HfPdSi, (001) film, about 11 Å thick by DFT (r2SCAN) → calculated band gap 0.0 eV
HfO2 (100) surface (space group Pca2_1, #29), 10.4 Å thick film by DFT (LDA) (remark: doubtful: a label or description may not fit the structure that was computed) → electron affinity 3.4 eV [experiment: HfO2 (phase not stated): electron affinity 2.5 eV]
HfZrTi2S8 (space group P1, #1) by PW91 (remark: doubtful: it includes the strain energy of another functional's geometry) → energy of mixing from HfTiS4 and ZrTiS4 in the Pc structure -0.003 meV/atom
YRe2GeC (space group Cmcm) by TPSS → density of states within about 0.4 eV of the Fermi level 0.530 states/eV per atom
MgCd4S4Te (space group I-4m2, #119) by PET-OMat-S+D3(BJ) (machine-learned potential) (remark: without LO-TO splitting) → top optical phonon 347 cm⁻¹
La3Pt3Bi4 (space group I-43d, #220) by DFT (r2SCAN) → lattice constant a 10.23 Å
In (space group I4/mmm), (001) surface, 6.8 Å film by DFT-PBEsol → work function 4.2 eV [experiment: In (I4/mmm): work function 4.12 eV]
W3S5Te, neutral missing W atom (next to 5 S and 1 Te) in a sheet, simulation box of 27 atoms by GFN1-xTB (tight binding) → calculated widest gap near the Fermi level 0.875 eV, calculated gap between filled and empty levels 0.255 eV
AgCl, (001)-oriented film, ~11 Å thick, outermost Ag replaced by Li by DFT (r2SCAN) → electron affinity 3.1 eV
Bi2Te3, 2D sheet by optB86b-vdW → electron affinity 4.7 eV
ordered InAs0.5P0.5 (11-20) surface (space group P3m1, #156), 6.3 Å thick film by DFT (r2SCAN) → calculated smallest direct gap 1.643 eV
CaHBr (space group P4/nmm, #129), 2D sheet, 2-layer stack by PBE+D3(BJ) → cleavage energy 0.3 J/m²